DFT results

| Formula | Symmetry | Case | lab value | Method | Remark | ρ_ab (phonon-limited, 300 K) [μΩ·cm] | Phonon contribution to the c-axis resistivity at room temperature [μΩ·cm] | EPC constant λ | Electron mean free path λ (300 K) [nm] |
|---|---|---|---|---|---|---|---|---|---|
| TaSiAs | No. 129 | - | TaSiAs (P4/nmm): resistivity 310 μΩ cm (nanostructure, 620 nm, in the basal plane, 300 K, four-terminal resistance), resistivity 154 μΩ cm (nanostructure, 255 nm, 300 K, four-terminal resistance) | DFT (PBEsol) | - | 39.79 | 33.55 | 0.234 | 9.144 |
| Pd₅CdAs | No. 123 | on the lattice of Pd5InAs | - | DFT (PBEsol) | - | 9.448 | 7.796 | 0.181 | 17.60 |
| BaSrCu2Si2 | P-3m1 | on the lattice of BaCaCu2Si2 | - | DFT (r2SCAN) | - | 18.28 | 157.5 | 0.426 | 5.135 |
| Ir₃Ni | No. 187 | - | - | DFT (PBEsol) | - | 14.50 | 14.59 | 0.555 | 3.998 |
| HfNbN₂ | No. 187 | 3 + 3 superlattice | - | DFT (PBEsol) | - | 45.25 | 47.31 | 0.328 | 6.590 |
| V₄WRu | No. 123 | - | - | DFT (r2SCAN) | - | 7.521 | 12.39 | 0.288 | 11.68 |
| PtAlSi | No. 129 | on the lattice of PtGaSi | - | DFT (PBEsol) | - | 14.31 | 22.62 | 0.653 | 7.601 |
| LaRu₂Si₂B | No. 123 | on the lattice of LaRu2Al2B | - | DFT (PBEsol) | - | 50.66 | 23.80 | 0.511 | 5.265 |
| Ta5Rh | P4/mmm | - | - | DFT (r2SCAN) | - | 16.83 | 40.80 | 0.628 | 5.027 |
| LuRuZn₂ | No. 139 | - | - | DFT (r2SCAN) | - | 14.53 | 19.08 | 0.315 | 8.744 |
| RhAl₅ | No. 140 | - | - | DFT (PBEsol) | - | 35.73 | 34.32 | 0.360 | 6.631 |
| Ni₆Ge₂Si | No. 174 | - | - | DFT (r2SCAN) | - | 18.14 | 11.90 | 0.218 | 11.17 |
| CaHfSb | No. 129 | - | - | DFT (r2SCAN) | - | 17.73 | 232.6 | 0.176 | 17.61 |
| TiTaN | No. 129 | - | - | DFT (r2SCAN) | - | 27.09 | 59.00 | 0.396 | 5.330 |
| YAuNiGe₂ | No. 119 | on the lattice of YCuNiGe2 | - | DFT (PBEsol) | - | 21.33 | 10.06 | 0.369 | 8.655 |
| NiZnGa | No. 131 | - | - | DFT (r2SCAN) | - | 6.105 | 10.02 | 0.247 | 15.96 |
| LaPtGe₃ | No. 107 | - | - | DFT (r2SCAN) | - | 15.49 | 41.87 | 0.361 | 10.60 |
| hafnium indium carbide | No. 160 | - | Hf2InC (P63/mmc): resistivity 20 μΩ cm (polycrystal, 295 K), resistivity 19 μΩ cm (300 K) | DFT (PBEsol) | - | 8.673 | 74.07 | 0.151 | 19.00 |
| SrIn₂H₂ | No. 164 | - | - | DFT (PBEsol) | doubtful | 50.51 | 53.37 | 0.118 | 27.53 |
| barium digermanide | No. 141 | on the lattice of BaSi2 | - | DFT (r2SCAN) | - | 68.26 | 131.6 | 0.651 | 3.973 |
| Pd₅Al | No. 123 | - | - | DFT (r2SCAN) | - | 9.940 | 13.53 | 0.359 | 12.27 |
| molybdenum | - | -3% uniaxial strain along [001] | unstrained Mo (Im-3m): resistivity 5.2 μΩ cm (bulk), resistivity 5.34 μΩ cm (polycrystal, 293 K, handbook value), electron–phonon coupling constant 0.41 (by McMillan's formula, inverted McMillan formula from Tc and the Debye temperature) | DFT (r2SCAN) | - | 5.402 | 5.210 | 0.429 | 13.01 |
| Sr₂Si₃Al | No. 187 | on the lattice of Sr2Ga3Al | - | DFT (PBEsol) | - | 37.19 | 124.0 | 0.818 | 3.727 |
| Ti2InGa | P4/mmm | on the lattice of Ti2InAl | - | DFT (r2SCAN) | - | 13.86 | 69.84 | 0.286 | 7.353 |